2H-WSSe
functional: PET-OMat-S+D3(BJ) (machine-learned potential)
volume per atom: 18.7 Å^3/atom

orthorhombic Pb3ZrSn2O9 (#38)
functional: DFT-r2SCAN
volume per atom: 14.1 Å^3/atom

rock-salt YN (Fm-3m)
functional: PET-OMat-S+D3(BJ) (machine-learned potential)
volume per atom: 14.4 Å^3/atom
measured: volume 14.65 Å³/atom (diffraction)

chalcopyrite zinc germanium arsenide
functional: DFT-PBE
volume per atom: 23.5 Å^3/atom
measured: volume 22.40 Å³/atom (diffraction)

trigonal ordered AlP0.5As0.5 (#156)
functional: DFT-PBE
volume per atom: 22.2 Å^3/atom

orthorhombic ordered Zr0.25Hf0.75O2 (#65)
functional: MACE-MPA-0 (machine-learned potential)
volume per atom: 12.9 Å^3/atom

rhombohedral bismuth triiodide (#148)
functional: PET-OMat-S+D3(BJ) (machine-learned potential)
volume per atom: 42.1 Å^3/atom
measured: volume 42.23 Å³/atom (diffraction)

monoclinic Cs4Sb3AsP2 (#8)
functional: PET-OMat-S (machine-learned potential)
volume per atom: 45.8 Å^3/atom

rhombohedral GaB3SbP3 (#160)
functional: MACE-MPA-0 (machine-learned potential)
volume per atom: 15.2 Å^3/atom

monoclinic W2Mo2Te3SSe4 (#6)
functional: PBE+D3(BJ)
volume per atom: 21.0 Å^3/atom

wurtzite cadmium selenide
functional: DFT-PBE
volume per atom: 29.8 Å^3/atom
measured: volume 28.05 Å³/atom (diffraction)

trigonal AlGa5N6 (#157)
functional: DFT-PBE
volume per atom: 11.6 Å^3/atom

orthorhombic ordered Ge0.5Sn0.5O2 (#47)
functional: SevenNet-0 (machine-learned potential)
volume per atom: 11.2 Å^3/atom

tetragonal ordered Hf0.5Zr0.5C (#123)
functional: DFT-PBE
volume per atom: 12.8 Å^3/atom

cubic Pt3Cd (#221)
functional: PET-OMat-S (machine-learned potential)
volume per atom: 16.5 Å^3/atom

tetragonal InAl2Sb3 (#119)
functional: DFT-r2SCAN
volume per atom: 31.3 Å^3/atom

orthorhombic ZrSnS4 (#74)
functional: SevenNet-l3i5 (machine-learned potential)
volume per atom: 24.4 Å^3/atom

AgTe2Se (I4/mmm)
functional: revPBE+D3(BJ)
volume per atom: 24.9 Å^3/atom

orthorhombic NaGaF4 (#63)
functional: PET-MAD-S 1.6 (machine-learned potential)
volume per atom: 12.9 Å^3/atom

rhombohedral Lu3ScGa2Al2O12 (#146)
functional: DFT-PBE
volume per atom: 11.0 Å^3/atom

Zr2Si3Ge5 (I-4m2)
functional: MACE-MPA-0 (machine-learned potential)
remark: doubtful: it relaxed to a cell whose proportions differ from the given one's by over 8%
volume per atom: 23.9 Å^3/atom

Sc2AlGaO6 (Cm)
functional: DFT-PBEsol
volume per atom: 11.5 Å^3/atom

tetragonal Ga4SbAs2P (#111)
functional: GFN1-xTB (tight binding)
volume per atom: 24.8 Å^3/atom

VWSi4 (Cmmm)
functional: PET-OMAD-S (machine-learned potential)
volume per atom: 13.0 Å^3/atom